r2SCAN+rVV10 predicts that CuThON [R3m, no. 160] has a volume per atom of 17.4 Å³ per atom. r²SCAN gives TaO3 [Pm-3m, no. 221] a volume per atom of 15.1 Å³ per atom. r²SCAN predicts that CaICl [P4/nmm, no. 129] has a volume per atom of 47.0 Å³ per atom. r²SCAN predicts that ErYRu2 [Fm-3m, no. 225] has a volume per atom of 19.1 Å³ per atom. r²SCAN predicts that Sr2Be2TiO6 [R-3m] has a volume per atom of 11.4 Å³ per atom. r²SCAN predicts that Sc3IrGa3Ge2 [Ima2] has a volume per atom of 17.9 Å³ per atom. Experimentally, Th7Ni3 (P63mc) has a volume of 26.23 Å³/atom (diffraction). PBE predicts that Th7Ni3 [P63mc, no. 186] has a volume per atom of 26.1 Å³ per atom. r²SCAN predicts that BaLaPt2 [Pmmn, no. 59] has a volume per atom of 27.5 Å³ per atom. r²SCAN predicts that Li2BeO2 [I-42d, no. 122] has a volume per atom of 7.7 Å³ per atom. Experimentally, Ba2BiInSe5 (Cmc21) has a volume of 30.29 Å³/atom (293 K, diffraction). r2SCAN+rVV10 predicts that Ba2BiInSe5 [Cmc21, no. 36] has a volume per atom of 30.4 Å³ per atom. r²SCAN gives FeBrCl [P2221, no. 17] a volume per atom of 28.4 Å³ per atom. PBE gives URuAl [P-62m] a volume per atom of 18.3 Å³ per atom. Experimentally, NaAsSe2 (Pc) has a volume of 25.47 Å³/atom (100 K, diffraction). r2SCAN+rVV10 gives NaAsSe2 [Cc, no. 9] a volume per atom of 25.7 Å³ per atom. r²SCAN predicts that KNb2S4 [Pmm2] has a volume per atom of 22.8 Å³ per atom. r2SCAN+rVV10 gives VW [Cmmm, no. 65] a volume per atom of 14.5 Å³ per atom. r²SCAN gives Ba5B3CN5 [I4mm, no. 107] a volume per atom of 19.6 Å³ per atom.